Calculated properties

1. Ru2RhAl (P2/m): HSE06 calculated band gap 0.0 eV
2. In3GaAlP5 (Cm), at 6 GPa: HSE06 calculated band gap 2.0 eV
3. K3ClBr2 (P-3m1), at 0.5 GPa: DD-RSH-CAM calculated band gap 8.0 eV
4. La3AlS (Pm-3m), on the lattice of La3ScS: M06-SX calculated band gap 0.0 eV
5. ordered InP$_{0.75}$Sb$_{0.25}$ (I$\bar{4}$2m, #121): M06-SX calculated band gap 0.9 eV
6. Al$_3$P$_2$As (I$\bar{4}$m2, #119), +1% isotropic strain within the (001) plane: HSE06 calculated band gap 2.1 eV
7. Ti$_2$NbSb (P4/mmm, #123): optB88-vdW calculated band gap 0.0 eV
8. Ti6ZnSi (P-6m2): r2SCAN calculated band gap 0.0 eV
9. HgIn$_4$As$_4$S (R3m, #160): r2SCAN+D3(BJ) (remark: doubtful: the gap is so narrow that the bands may be crossed or inverted) calculated band gap 0.1 eV
10. alpha-tellurium dioxide (P4$_1$2$_1$2, #92), +1.2% uniaxial strain parallel to [100]: r2SCAN calculated band gap 3.4 eV [experiment: TeO2 (P41212): optical gap 3.69 eV (from a Tauc plot for an indirect gap, at room temperature, by diffuse reflectance, on a powder)]
11. MgCdZnSe$_3$ (R3m, #160): GW (G0W0 from r2SCAN) calculated band gap 2.4 eV
12. ordered CdS$_{0.25}$Te$_{0.25}$Se$_{0.5}$ (Pc, #7): HISS calculated band gap 2.0 eV